DFT results

Rb₂AgO₂ (Immm, #71) / r2SCAN (remark: the crystal is unstable) / energy required to liberate one O₂ molecule: 0.14 eV per molecule
OsNCl₃ (P4₂nm, #102) / HSE06 / computed min. direct gap: 1.77 eV
ScVN₂ (R-3m, #166) / r2SCAN / crystal density: 5.14 g/cm3 / E_compound − E_competing phases: 53 meV per atom / crystal binding energy relative to isolated atoms: 6.28 eV per atom
CuZnPS₄ (I-4, #82) / r2SCAN / crystal density: 3.61 g/cm3 / E_compound − E_competing phases: 5 meV per atom / crystal binding energy relative to isolated atoms: 3.43 eV per atom
BeAlVO4 (C2/m) / PBE / magnetization M: 0.00 μB/atom
RbVI₃ (P6₃/mmc, #194) / r2SCAN+U / average volume per atom: 39.2 Å³ per atom [lab value: RbVI3 (P63cm): volume 37.76 Å³/atom (diffraction)]
TcP₂O₇ (Pa-3, #205) / r2SCAN / average volume per atom: 13.7 Å³ per atom
Co₂IBr₂Cl (P222₁, #17) / r2SCAN+U+rVV10 / crystal density: 4.08 g/cm3 / E_compound − E_competing phases: 49 meV per atom